Task: estimate the r²SCAN result for Zr₃Sc₆Y (P2₁/m).
Answer: volume 25.3 Å³ per atom

Q: What does r2SCAN+rVV10 give for CrLaC (P4/nmm)?
A: The volume is 17.6 Å³ per atom.

Q: What does r²SCAN give for Hf₄CuN₃ (R3̄m)?
A: The volume is 13.2 Å³ per atom.

Task: estimate the r²SCAN result for Ir₅Rh (Cmmm).
Answer: volume 14.1 Å³ per atom

Q: What does r2SCAN+rVV10 give for KS₃ (P2₁/c)?
A: The volume is 26.6 Å³ per atom.

Task: estimate the r²SCAN result for Nb₂AcLaO₈ (I4̄).
Answer: volume 14.7 Å³ per atom

Task: estimate the r²SCAN result for BiPd₁₂Mg₃ (P4/mmm).
Answer: volume 15.7 Å³ per atom

Task: estimate the r²SCAN result for GaBa₆Ge₂ (Immm).
Answer: volume 42.1 Å³ per atom

Task: estimate the r²SCAN result for La2Ir4GeSb3 (P-4m2).
Answer: volume 21.0 Å³ per atom

Task: estimate the r2SCAN+U result for KFe₃H₄P₃O₁₂F₂ (C2/c).
Answer: volume 11.2 Å³ per atom
Measurements on it find a volume of 11.20 Å³/atom (293 K, diffraction).

Task: estimate the r²SCAN result for Zn₂NiSr₂ (C2/m).
Answer: volume 25.8 Å³ per atom

Q: What does r²SCAN give for V₂CdCeO₈ (I4̄m2)?
A: The volume is 13.5 Å³ per atom.

Q: What does r²SCAN give for Hf4NiPd (P4/mcc)?
A: The volume is 18.6 Å³ per atom.

Task: estimate the r²SCAN result for Rh₈Y₃Ca (R3m).
Answer: volume 17.6 Å³ per atom

Q: What does r²SCAN give for Cu₂VNbSi₄ (P4mm)?
A: The volume is 13.2 Å³ per atom.

Q: What does r2SCAN+U+rVV10 give for NiTeO₄ (Imma)?
A: The volume is 13.3 Å³ per atom.

Q: What does r²SCAN give for Cu5As (Cmme)?
A: The volume is 12.3 Å³ per atom.

Q: What does r2SCAN+rVV10 give for RbFr₄P₄ (Cm)?
A: The volume is 36.6 Å³ per atom.

Task: estimate the r²SCAN result for VLi₄Te₃O₁₂ (P2).
Answer: volume 11.1 Å³ per atom

Q: What does r²SCAN give for HfCdNa₂O₄ (P2/m)?
A: The volume is 12.6 Å³ per atom.

Q: What does r²SCAN give for MgAs₄ (P2₁/c)?
A: The volume is 23.4 Å³ per atom.
In the lab, MgAs4 (P41212) shows a volume of 22.91 Å³/atom (diffraction).

Q: What does r²SCAN give for Ag₂Ni₁₅La₂ (R3̄m)?
A: The volume is 13.4 Å³ per atom.

Task: estimate the r²SCAN result for Zn₂Mg₅Sr (Immm).
Answer: volume 23.8 Å³ per atom

Q: What does r2SCAN+U give for Eu₂CuS₂O₁₂H₄ (P2₁/c)?
A: The volume is 11.1 Å³ per atom.
As measured, Eu2CuS2O12H4 (P21/c) has a volume of 10.97 Å³/atom (293 K, diffraction).

Q: What does r²SCAN give for IrCoBaAs₂ (I4̄m2)?
A: The volume is 21.0 Å³ per atom.

Q: What does r²SCAN give for Ni2AgGa2 (P4/mbm)?
A: The volume is 13.3 Å³ per atom.

Q: What does r²SCAN give for AEL-type AlPO₄?
A: The volume is 18.1 Å³ per atom.
In experiments on AlPO4 (P3221), the volume is 12.88 Å³/atom (298 K, diffraction).

Q: What does r2SCAN+rVV10 give for CsZnPuCl6 (P312)?
A: The volume is 33.5 Å³ per atom.

Q: What does r2SCAN+rVV10 give for MgKAsI₆ (P312)?
A: The volume is 39.7 Å³ per atom.

Task: estimate the r²SCAN result for SnIn₂MgO₆ (R3).
Answer: volume 12.0 Å³ per atom

Task: estimate the r²SCAN result for InHfCu₂ (Fm3̄m).
Answer: volume 16.0 Å³ per atom

Task: estimate the r2SCAN+U+rVV10 result for V₃OF₁₁ (P2₁).
Answer: volume 12.2 Å³ per atom